{"compound": "Ge2Sb2Se2Te3", "space_group": "Cm", "method": "DFT (PBE)", "mean atomic volume [Å3/atom]": 30.8}
{"compound": "rhombohedral Zn₂SnGeO₆", "space_group": "R3, #146", "system": "-1.2% (0001) biaxial strain", "method": "optB88-vdW", "strain energy per atom [meV atom⁻¹]": 3.629, "mean biaxial stress (tension positive) [GPa]": -4.328}
{"compound": "rhombohedral molybdenum disulphide", "system": "ε_biax = +2.25% in the (0001) plane, all other strains zero", "method": "MACE-MPA-0+D3(BJ) (machine-learned potential)", "remark": "without LO-TO splitting", "highest Γ-point phonon frequency [1/cm]": 463, "measured": "unstrained MoS2 (P63/mmc): highest zone-centre phonon 470 cm⁻¹ (300 K, infrared reflectivity)"}
{"compound": "tetragonal Cd₂SSe", "space_group": "P4/mmm, #123", "method": "DFT-LDA", "density [g/cm³]": 6.808, "average nearest-neighbour interatomic distance [Å]": 2.734, "cell length a [Å]": 3.867, "c [Å]": 5.479, "average Cd-site bond length (6 nearest neighbors) [Å]": 2.736}
{"compound": "In6P4SbAs", "space_group": "C2", "system": "+1.8% shear strain between [100] and [010]", "method": "GFN1-xTB (tight binding)", "strain energy per atom [meV atom⁻¹]": 0.621, "shearing stress (τ) [GPa]": 0.411}
{"compound": "cubic KTO", "space_group": "Pm-3m, #221", "system": "+1% (001) biaxial strain", "method": "rSCAN", "strain energy per atom [meV atom⁻¹]": 3.693, "mean biaxial stress (tension positive) [GPa]": 4.905}
{"compound": "trigonal Bi₆Te₅Se", "space_group": "P3m1, #156", "system": "-2% (0001) biaxial strain", "method": "PET-OMAD-S+D3(BJ) (machine-learned potential)", "mean atomic volume [Å3/atom]": 30.4}
{"compound": "Sn2GeSi", "space_group": "R3m", "method": "DFT (PBE)", "mean atomic volume [Å3/atom]": 29.3}
{"compound": "orthorhombic ScPb₂TaO₆", "space_group": "Pmm2, #25", "system": "-1% (001) biaxial strain", "method": "DFT (PBEsol)", "remark": "without LO-TO splitting", "highest Γ-point phonon frequency [1/cm]": 763, "measured": "unstrained ScPb2TaO6 (Fm-3m): highest zone-centre phonon 823 cm⁻¹ (single crystal, Raman scattering)"}
{"compound": "monoclinic Mn₃Fe₃Ga₂", "space_group": "C2/m, #12", "system": "+2.4% (010) biaxial strain", "method": "DFT (PBEsol)", "mean atomic volume [Å3/atom]": 11.7}
{"compound": "MgO", "space_group": "Fm-3m", "system": "-2.4% uniaxial strain along [111], other dimensions held", "method": "r2SCAN meta-GGA", "strain energy per atom [meV atom⁻¹]": 7.005, "uniaxial stress (+ tensile, − compressive) [GPa]": -9.474}
{"compound": "hexagonal ScTaC₂", "space_group": "P6₃/mmc, #194", "system": "using the ScTaN₂ cell parameters", "method": "DFT (PBEsol)", "average nearest-neighbour interatomic distance [Å]": 2.181, "average C-site bond length (6 nearest neighbors) [Å]": 2.194}
{"compound": "Zr2Mo2C3Si", "space_group": "P63mc", "system": "+1.5% uniaxial strain along [1-100], other dimensions held", "method": "PET-MAD-S 1.6 (machine-learned potential)", "strain energy per atom [meV atom⁻¹]": 3.113, "uniaxial stress (+ tensile, − compressive) [GPa]": 5.086}
{"compound": "tetragonal Ba₂TaOsO₆", "space_group": "P4/mmm, #123", "method": "optB88-vdW", "density of electronic states g(E) within roughly 0.2 eV on either side of the Fermi level [states/eV per atom]": 0.414}
{"compound": "TaSbO5", "space_group": "I4mm", "system": "at 10 GPa", "method": "HSE06@PBE", "calculated direct gap E_g,dir [eV]": 3.748}
{"compound": "SmCo9Ge4", "space_group": "I4/mcm", "method": "DFT (PBE)", "mean atomic volume [Å3/atom]": 13.1}